According to PET-MAD-S 1.6 (machine-learned potential), KHBrI [Pm] has a lowest ω$_{opt}$(Γ) (< 0 if imaginary) of 39.68 cm-1.
At the PET-OMat-S (machine-learned potential) level, Au$_2$PtBa$_3$Sb$_3$ [R32] (remark: without LO-TO splitting) shows an ω$_{max}$(Γ) of 165 cm-1.
According to GGA-PBEsol, SiSn [P6$_3$mc] (-0.5% biaxial strain in the (0001) plane) has a lowest ω$_{opt}$(Γ) (< 0 if imaginary) of 34.74 cm-1.
At the HSE level, NiAuP [P4/nmm] shows a calculated E$_{gap}$ of 0.00 eV.
At the r²SCAN-L level, ScInO$_2$ [R$\bar{3}$m] shows a V/N of 15.4 Å³/atom.
According to GGA-PBEsol, Ga$_4$NAs$_3$ [Amm2] has a lowest ω$_{opt}$(Γ) (< 0 if imaginary) of 52.10 cm-1.
At the HSE level, WNb$_2$CN$_2$ [Amm2] (+4.5% shear strain between [010] and [001]) shows a DOS within ~0.2 eV of E$_F$ of 0.083 states/eV per atom, a strain energy of 15.58 meV per atom and a shearing stress (τ) of 10.37 GPa.
At the WC level, NbV$_3$ [P4/mmm] shows a DOS within ~0.2 eV of E$_F$ of 1.755 states/eV per atom and a mean magnitude of the group velocity on the Fermi surface of 3.476 10⁵ m/s.
According to HSE, CsAuS3 [C2/c] has a V/N of 32.9 Å³/atom.
According to LAK, VWSi$_2$ [P4mm] has a V/N of 13.6 Å³/atom.
According to PET-OMAD-S (machine-learned potential), Ba3SrCl4Br4 [I4mm] has a bulk modulus B$_0$ of 31 GPa.
At the PBEsol+D3(BJ) level, In$_2$NP [Pmc2$_1$] shows a V/N of 19.5 Å³/atom.
According to TASK, RbTaSe2 [P-6m2] has a hole eff. mass (directional harmonic avg.) of 0.673 mₑ.
Experiment gives unstrained GeO2 (rutile, P42/mnm) a band gap of 4.68 eV. According to GW (G₀W₀@r²SCAN), rutile germania (+0.8% uniaxial strain along [001]) has a calculated E$_{gap}$ of 4.09 eV.
According to MS2, InCu$_2$Pd [P4/mmm] has a DOS within ~0.2 eV of E$_F$ of 0.389 states/eV per atom and a mean magnitude of the group velocity on the Fermi surface of 7.227 10⁵ m/s.
According to LDA, orthorhombic PtSi [Pnma] has a DOS within ~0.2 eV of E$_F$ of 0.234 states/eV per atom.
According to GGA-PBEsol, Na2GeBrCl3 [Amm2] has a bulk modulus B$_0$ of 17 GPa.
At the HSE level, Al$_6$Co$_4$NbTa [I4/mmm] (-0.5% biaxial strain in the (100) plane) shows a calculated E$_{gap}$ of 0.00 eV.
According to GGA-PBEsol, Cd$_2$BaO$_3$ [Immm] has a lowest ω$_{opt}$(Γ) (< 0 if imaginary) of -161.7 cm-1.
According to HISS, MoW$_2$Ta [Immm] (at 4 GPa) (remark: without LO-TO splitting) has an ω$_{max}$(Γ) of 275 cm-1.
At the r²SCAN level, MnP-type WP [Pnma] (+1% uniaxial strain along [100]) shows a largest P–ligand distance in the first coordination shell of 2.838 Å and a mean transverse normal strain of -0.276 %.
When BaZnO2 (P3121) is measured, the volume is 16.84 Å³/atom (diffraction). At the r²SCAN+D3(BJ) level, BaZnO2 [Cmcm] shows a V/N of 15.3 Å³/atom.
According to rVV10, H$_2$Br$_3$ [Fdd2] has a mass per unit volume of 3.469 g/cc, a b-axis length of 23.53 Å and a c of 14.87 Å.
According to GGA-PBEsol, CuRh2 [I4/mmm] has a resistivity–mean free path product in the basal plane of 5.144 10⁻¹⁶ Ω m² and a ρλ along the c-axis of 5.277 10⁻¹⁶ Ω m².